Compound & Symmetry & System & Functional & Remark & Result & expt. \\
\hline
CsAcTeSe & R3m & +0.5% uniaxial strain along [11-20] & GGA-PBEsol & - & lowest zone-center optical phonon frequency (negative if imaginary) 46.65 cm-1; average high-frequency dielectric constant 5.536; direction-averaged n(0) 2.353 & - \\
Ga3P2Sb & I-4m2 & at 3 GPa & r²SCAN & - & lowest zone-center optical phonon frequency (negative if imaginary) 70.91 cm-1; lattice thermal conductivity at 300 K, averaged over x, y and z 29.65 W/mK; in-plane (⊥ c) lattice thermal conductivity at 300 K 33.56 W/mK; average lattice thermal conductivity of the isotopically pure crystal at 300 K 30.95 W/mK & - \\
AlAsSnSe & P3m1, #156 & - & rSCAN & - & average electron effective mass 0.15 m0 & - \\
Sr$_2$PtAl & R3m, #160 & under uniaxial strain of +2% in the [11$\bar{2}$0] direction & MACE-MPA-0 (machine-learned potential) & without LO-TO splitting & highest-frequency Γ mode without LO–TO splitting 268 cm-1 & - \\
HfZr4TiN6 & P4mm & - & PET-OMat-S (machine-learned potential) & - & polycrystalline shear modulus in the Voigt-Reuss-Hill approximation 132.2 GPa; aggregate Young's modulus Y (VRH) 335.6 GPa; C11 419.5 GPa; C12 198.2 GPa; C13 122.5 GPa; C33 456.2 GPa & - \\
NiAu & P4/nmm & at 2 GPa & GGA-PBEsol & - & mean density of states in a window of roughly ±0.2 eV centred on E$_F$ 1.052 states/eV per atom; mean Fermi velocity ⟨v$_F$⟩ 2.376 10⁵ m/s; degree of spin polarisation around E$_F$ -62.81 %; maximum site-projected spin moment 0.513 Bohr magnetons & - \\
CdO & P42/mnm & - & r²SCAN & - & mass density 6.196 g/cc; average nearest-neighbor distance ⟨d$_{NN}$⟩ 2.173 Å; a-axis length 6.118 Å; c 3.678 Å; average of the 4 shortest interatomic distances from the Cd site 2.207 Å & CdO (cubic, Fm-3m): density 8150 kg/m³, or 8.15 g/cm³ (298 K) \\
ordered PbS$_{0.25}$Se$_{0.5}$Te$_{0.25}$ & P2/m, #10 & biaxially strained by -0.8% in the (001) plane & BEEF-vdW & - & mean atomic volume 31.3 Å³/atom & - \\
Au3PSe4 & I-42m & - & LDA+U & - & mean atomic volume 23.3 Å³/atom & - \\
ordered Sr$_{0.5}$Ca$_{0.5}$PdO$_3$ & Amm2, #38 & - & PBEsol+DMFT & - & maximum dynamically screened moment of a d shell in the paramagnetic state 0.036 Bohr magnetons; maximum equal-time d-shell moment 1.112 Bohr magnetons & - \\
ordered Sn$_{0.25}$Ge$_{0.5}$Si$_{0.25}$Te$_2$ & P$\bar{4}$, #81 & - & TASK & - & average electron effective mass 0.40 m0 & - \\
Ta$_2$NbRu & P4/mmm, #123 & - & PET-OMAD-S (machine-learned potential) & - & mean atomic volume 16.4 Å³/atom & - \\
rhombohedral double perovskite La$_2$MnNiO$_6$ & - & - & HSE & - & net magnetization 0.50 μ_B/atom & La2MnNiO6 (double perovskite, P21/c): saturation moment per atom 0.496 μB (ceramic, low temperature) \\
Y$_2$AsPSe$_8$ & C2, #5 & - & r2SCAN+D3(BJ) & - & hole eff. mass (directional harmonic avg.) 1.443 m0; polycrystalline shear modulus in the Voigt-Reuss-Hill approximation 13.93 GPa; aggregate Young's modulus Y (VRH) 37.09 GPa; Voigt-Reuss-Hill Poisson ratio ν$_{VRH}$ 0.331; longitudinal sound velocity v$_l$ (polycrystalline) 3.394 km/s & - \\
ScAuAg & I4mm, #107 & under uniaxial strain of +2% in the [110] direction & r²SCAN & without LO-TO splitting & highest-frequency Γ mode without LO–TO splitting 218 cm-1 & - \\
Rb$_2$InScS$_4$ & P2/m, #10 & - & SCAN & - & calculated electronic band gap 1.81 eV & - \\
Na$_2$InBiIBr$_5$ & P1, #1 & - & HSE & - & calculated electronic band gap 2.47 eV & - \\
CoNi$_3$ & I4/mmm, #139 & - & HSE & doubtful: the cell isn't fully relaxed & E$_f$ -0.10 eV per atom & - \\
chalcopyrite AgAlSe2 & I-42d & - & r²SCAN & - & mean atomic volume 24.6 Å³/atom & volume 23.83 Å³/atom (diffraction) \\
KNa$_2$N$_9$ & C2/m, #12 & - & rev-vdW-DF2 & doubtful & average electron effective mass 1.25 m0 & - \\
Ca$_2$MgCo$_2$ & Immm, #71 & lattice fixed to that of Ca$_2$MgRh$_2$ & r²SCAN & doubtful & lowest zone-center optical phonon frequency (negative if imaginary) -121.0 cm-1 & - \\
CsKAuP & P2$_1$/m, #11 & under an applied pressure of 2 GPa & r²SCAN & - & lowest zone-center optical phonon frequency (negative if imaginary) 41.61 cm-1 & - \\
ordered Ba$_{1.5}$Sr$_{0.5}$MgAs$_2$ & Cm, #8 & - & GGA-PBEsol & doubtful & static k value 17.1 & - \\
Y2VAsO8 & I-4m2 & - & GGA-PBEsol & - & lattice thermal conductivity at 300 K, averaged over x, y and z 8.353 W/mK; in-plane (⊥ c) lattice thermal conductivity at 300 K 7.231 W/mK; lattice thermal conductivity parallel to c (300 K) 10.60 W/mK; average lattice thermal conductivity of the isotopically pure crystal at 300 K 8.359 W/mK; average high-frequency dielectric constant 3.970; direction-averaged n(0) 1.993 & - \\